First-principles data

vdW-DF2 gives orthorhombic MoRu4Ni3 intermetallic (Pmm2) a heat of formation of 0.07 eV atom⁻¹.

r²SCAN predicts that neutral antisite silver on the calcium sublattice (Ag_Ca) in cubic CaYAgIn intermetallic (F-43m) (32-atom cell, from the pure elements) has a defect formation energy of 1.22 eV.

HSEsol predicts that the (11-20) surface of InAl3P3Sb (R3m) (10.1 Å film) has an E_vac − E_CBM of 4.33 eV.

GGA-PBEsol predicts that the (100) face of orthorhombic Co7Cu intermetallic (Imm2) (4.9 Å film) has an electron work function of 4.60 eV.

MACE-MPA-0 (machine-learned potential) predicts that an indium substitutional on zinc (In_Zn) in tetragonal PdCuZnAl intermetallic (P4mm) (1 in 8) has a ΔE_sub of 0.44 eV.

r²SCAN predicts that orthorhombic cadmium mercury telluride CdHg2Te3 (F222) has a density of electronic states g(E) within roughly 0.2 eV on either side of the Fermi level of 0.395 states/eV per atom.

GGA-PBEsol predicts that a (010)-oriented film of lutetium yttrium oxide LuYO4 (about 7 Å thick (on the ordered crystal's own axes)) has a unit-cell edge length a of 6.051 Å, a lattice constant b of 6.753 Å, an average nearest-neighbor distance of 1.918 Å and a thickness excluding van der Waals radii of 5.582 Å.

HSE gives the (100) face of monoclinic YHOSe (P2_1/m) (15.4 Å film) a surface formation energy of 0.48 J/m2.

HSE predicts that the (11-20) face of trigonal indium aluminum arsenide InAl3As4 (P3m1) (8.2 Å film) has an E_vac − E_CBM of 3.51 eV.

r2SCAN+rVV10+SOC predicts that the (001) surface of Pd6Al5 (Immm) (19.3 Å film) has an electron work function of 4.85 eV.

rev-vdW-DF2 predicts that Ce2GeCl2 (P-3m1) has a magnetic moment per atom of 0.37 μB/atom.

r²SCAN gives a neutral Li-on-Ti antisite (6-fold site) in LiFeTi2O6 (R3) (40-atom cell, from the pure elements) (remark: not the ground state) a defect formation energy of 8.06 eV.

GGA-PBEsol predicts that a selenium substitutional on sulfur (Se_S) in a sheet of indium bismuth sulfide InBiS (1 in 12) has a valence band maximum below the vacuum level of 4.72 eV.

MACE-MPA-0 (machine-learned potential) predicts that rhombohedral Co4Pd2Ni intermetallic (R3m) has a heat of formation of 0.09 eV atom⁻¹.

HSE gives the (010) face of monoclinic barium niobium oxide BaNb2O6 (C2/m) (7.8 Å film) a computed band gap of 5.22 eV. Experiment gives bulk BaNb2O6 (C2221) a band gap of 3.77 eV (powder, diffuse reflectance).

optPBE-vdW predicts that the (001) surface of RuN2 (Pnnm) (6.7 Å film) has a surface formation energy of 1.61 J/m2.

HSEsol predicts that Y2Sc2CSb2 (I4/mmm) has a computed band gap of 0.00 eV.

r²SCAN predicts that neutral interstitial arsenic (As_i) in monoclinic Mo4As3P (Pm) (32-atom cell) has a density of electronic states g(E) within roughly 0.4 eV on either side of the Fermi level of 0.579 states/eV per atom.

GGA-PBEsol predicts that P substituting for S (next to 2 Cu) in RbGd2CuS4 (Cmcm) (1 in 16) has a total magnetic moment per cell of 55 Bohr magnetons and a maximum spin magnetic moment on a single atom of 6.900 Bohr magnetons.

GGA-PBEsol gives a (101)-oriented film of Ti3RuZn2 intermetallic (about 9 Å thick ({310} on the underlying cubic axes), with Hf for the outermost Ti) a density of electronic states g(E) within roughly 0.2 eV on either side of the Fermi level of 0.840 states/eV per atom, a spin polarization near the Fermi level of 0.29 % and a maximum spin magnetic moment on a single atom of 0.419 Bohr magnetons.

PET-MAD-S 1.6 (machine-learned potential) gives tetragonal Zr2TiCu intermetallic (P4/mmm) (remark: without LO-TO splitting) a highest-frequency Γ mode without LO–TO splitting of 210 cm^-1.

HISS predicts that the (001) face of orthorhombic zirconium nickel germanide ZrNiGe (Pnma) (10.9 Å film) (remark: doubtful: it includes the strain energy of another functional's geometry) has a surface formation energy of 2.72 J/m2.

GGA-PBEsol predicts that the (100) face of orthorhombic yttrium tungsten nitride YWN3 (Ama2) (3.7 Å film) has a surface formation energy of 1.25 J/m2.

GGA-PBEsol gives tetragonal Pt8Ga intermetallic (I4/mmm) a density of electronic states g(E) within roughly 0.2 eV on either side of the Fermi level of 0.955 states/eV per atom, a Hill-averaged shear modulus GH of 70.82 GPa, a Hill Young's modulus EH of 195.5 GPa, an elastic constant C11 of 395.8 GPa, an elastic constant C12 of 184.5 GPa and an elastic constant C13 of 237.8 GPa.